Computed values

crystal, symmetry, method, remark, result, measured
tetragonal Ho2CoPa4O14, No. 136, r2SCAN+U, -, mean atomic volume 14.8 Å3/atom, -
tetragonal sodium lutetium sulfide, No. 141, r2SCAN, -, mean atomic volume 21.1 Å3/atom, "NaLuS2 (R-3m): volume 21.49 Å³/atom (293 K, diffraction)"
trigonal RbYP2O6, No. 163, r2SCAN, -, mean atomic volume 15.7 Å3/atom, -
cubic Li5Mg3Pt8, No. 221, r2SCAN, -, magnetic moment per atom 0.00 μB/atom, -
monoclinic Pb2HfO4, No. 15, PBE, -, density 7.70 g/cm^3; signed distance to the hull of all other phases (positive above) 37 meV per atom; cohesive energy 5.61 eV/atom, -
AgCrSi2O6, C2/c, r2SCAN, -, density 4.77 g/cm^3; signed distance to the hull of all other phases (positive above) 70 meV per atom; cohesive energy 5.68 eV/atom, -
tetragonal CaAlBO4, No. 82, HSE06, -, calculated energy gap 7.25 eV, -
cubic Cs3PtI, No. 221, r2SCAN+rVV10, -, calculated energy gap 0.65 eV, -
cubic Mn3As, No. 223, r2SCAN, -, maximum atomic magnetic moment μ_max 3.42 Bohr magnetons; magnetic polarization J 0.69 T; magnitude of the spin polarization at the Fermi level 15 %; energy of the lowest non-ferromagnetic order relative to the ferromagnetic state -113 meV per magnetic atom, -
reidite (ZrSiO4), I41/a, r2SCAN, -, "calculated smallest direct band-gap energy E_g,dir 4.83 eV", -
cubic Co2TiGa, No. 225, "a learned potential, Reuss's bound at 300 K, on a structure that the potential relaxed and DFT didn't", -, MLIP-predicted bulk modulus (Reuss average) at 300 K 173.8 GPa, -
Na3Fe2CrO6, C2/m, r2SCAN+U, the magnetic order is undecided, maximum atomic magnetic moment μ_max 4.01 Bohr magnetons; magnetic polarization J 0.00 T; energy of the lowest non-ferromagnetic order relative to the ferromagnetic state -25 meV per magnetic atom, -
CeRh5As3, Cmcm, PBE, -, E_f -0.61 eV/atom, -
tetragonal Eu2Lu4Zn3Al3, No. 139, PBE, -, mean atomic volume 23.2 Å3/atom, -
tetragonal CsCa4Bi3, No. 123, PBE, -, magnetic moment per atom 0.00 μB/atom, -
tetragonal Cs2Mn3Cl12, No. 115, PBE, -, calculated energy gap 0.00 eV, -